Computed values

Cd3S3TeZn (#156), -1.5% biaxial strain in the (0001) plane
functional: PBE0
calculated minimum direct band gap: 1.191 eV

Ga2In3N5 (R3m)
functional: r²SCAN+D3(BJ)-ATM
electron effective mass: 0.05 mₑ

Br3FHLi5 (#8)
functional: SevenNet-l3i5 (machine-learned potential)
volume per atom: 19.7 Å³/atom

OsY3Zn2 (#123)
functional: optB88-vdW
second-order elastic constant C33: 96.60 GPa
second-order elastic constant C44: 46.55 GPa
Poisson's ratio (Voigt–Reuss–Hill average): 0.291
polycrystalline P-wave velocity: 4.153 km/s
transverse acoustic velocity vT in polycrystalline form: 2.254 km/s
θD from the mean sound velocity: 268.1 K

Sr4BiTe2Br (I4/mmm)
functional: r²SCAN+D4
εs: 11.8

AgF2Na (#11), +1% uniaxial strain along [100]
functional: GW (G0W0 from HSE06)
calculated minimum direct band gap: 4.637 eV

iodine dioxide fluoride (IO2F) (#9)
functional: DFT-LDA
remark: doubtful: it relaxed to a cell whose proportions differ from the given one's by over 8%
lowest zone-centre optic mode frequency (negative when imaginary): 72.42 cm⁻¹

VB (Pnma)
functional: r²SCAN
electron-phonon coupling constant λ: 0.166
electronic MFP λe (T = 300 K): 15.86 nm

Al3Ni2 (Immm)
functional: GGA-PBEsol
lowest zone-centre optic mode frequency (negative when imaginary): 90.72 cm⁻¹

Cu2InMg3 (#123), -0.75% biaxial strain in the (001) plane
functional: MS0
volume per atom: 17.4 Å³/atom

K4NiP2S8 (P-1)
functional: evGW@r²SCAN
calculated minimum direct band gap: 4.296 eV

BKS4Si (#82)
functional: GGA-PBEsol
enthalpy of formation: -0.69 eV/atom

Br6LaRb3 (#12), on the lattice of Rb3LaCl6
functional: GGA-PBEsol
lowest zone-centre optic mode frequency (negative when imaginary): -34.70 cm⁻¹
average high-frequency dielectric constant: 3.037
isotropically averaged refractive index n(λ → ∞): 1.743

Cd2MgS3 (#119), +1.5% uniaxial strain along [001]
functional: PET-OMAD-S (machine-learned potential)
direction-averaged lattice contribution to the thermal conductivity at 300 K: 9.093 W/(m K)
lattice thermal conductivity κ⊥ (normal to c) at 300 K: 9.711 W/(m K)
direction-averaged lattice contribution to the thermal conductivity at 300 K with every element isotopically pure: 9.340 W/(m K)

AsPt5Y (#123)
functional: DFT-LDA
density of states within about 0.2 eV of the Fermi energy: 0.281 states/eV per atom

Ag2GaScSe2Te2 (#5)
functional: GGA-PBEsol
hole effective mass (harmonic mean over directions): 0.561 mₑ

TaNbWCu3 (Pm)
functional: GGA-PBEsol
density of states within about 0.2 eV of the Fermi energy: 0.733 states/eV per atom
modulus of rigidity (Hill average): 64.36 GPa
VRH Young's modulus: 175.1 GPa
isotropically averaged Drude plasma energy: 5.366 eV
ρ × λ (directional average): 8.488 10⁻¹⁶ Ω m²
Poisson's ratio (Voigt–Reuss–Hill average): 0.360

Ag2CdTe4Zr (#121)
functional: PET-OMat-S (machine-learned potential)
enthalpy of formation: -0.39 eV/atom

Al4AsP2Sb (#160), at 8 GPa
functional: r²SCAN
lattice constant a: 3.906 Å
c-axis length: 38.51 Å
volumetric mass density: 3.589 g/cm3
mean distance to the closest neighbouring atom: 2.359 Å
minimum first-shell coordination distance d_min of Sb: 2.506 Å
longest Sb–X distance (X = first-shell neighbor): 2.571 Å

Cd2HgSnS4 (Pmm2), on the lattice of Cd2HgZnS4
functional: PET-OMat-S (machine-learned potential)
remark: without LO-TO splitting
highest phonon wavenumber at q = 0 (without LO–TO splitting): 316 cm⁻¹

MoO3 (R-3c)
functional: GGA-PBEsol
volume per atom: 13.0 Å³/atom
experimental value: MoO3 (Pnma): volume 12.69 Å³/atom (diffraction)

CsRbH4N2 (Pm), on the lattice of CsKH4N2
functional: HSE12
calculated minimum direct band gap: 3.789 eV

CuNi2Zn (#12)
functional: RPA@PBEsol
remark: doubtful: it includes the strain energy of another functional's geometry
enthalpy of formation: -0.09 eV/atom

P4Pb3 (#215)
functional: DFT-LDA
volume per atom: 24.8 Å³/atom